Computed values

With BEEF-vdW, we obtain for a mercury-for-copper substitution in tetragonal lutetium copper oxide (LuCu2O4) (#88) (substituted fraction x = 1/8) a density of electronic states g(E) within roughly 0.4 eV on either side of the Fermi level of 0.346 states/eV per atom, a spin polarization P close to the Fermi level of 27.97 %, a total spin moment ms of the cell of 2.845 μB and a largest single-site spin moment (m_max) of 0.324 μB.
Calculations on Li2TaO3 (C2/m) with PBEsol yield a V/N of 9.5 Å3/atom.
Calculations on triclinic strontium chromium nitride (Sr2CrN3) (#2) with PBEsol yield a V/N of 15.2 Å3/atom. When Sr2CrN3 (P-1) is measured, the volume is 15.60 Å³/atom (173 K, diffraction).
Calculations on a (100)-oriented surface of tetragonal magnesium cobalt boride (MgCo2B2) (#139) (3.4 Å thick film) with AM05 (remark: doubtful: it includes the strain energy of another functional's geometry) yield a surface energy of 2.82 J/m^2.
Calculations on orthorhombic Li4CuNBr2 (#71) with PBEsol yield a frequency of the lowest Γ-point optical mode (negative values denote imaginary frequencies) of 74.52 cm^-1.
With TPSS, we obtain for CsNa2H3 (Immm) a directionally averaged hole effective mass (harmonic mean) of 1.127 m0.
Calculations on monoclinic tantalum molybdenum rhenium selenide (TaMoReSe6) (#8) with PET-OMAD-S+D3(BJ) (machine-learned potential) yield a modulus of rigidity (Hill average) of 40.47 GPa, a VRH Young's modulus of 100.8 GPa and a Poisson's ratio (Hill) of 0.246.
With optB88-vdW, we obtain for a (110)-oriented surface of monoclinic strontium antimonide (SrSb2) (#11) (6.4 Å thick film) (remark: doubtful: it includes the strain energy of another functional's geometry) a surface energy of 0.58 J/m^2.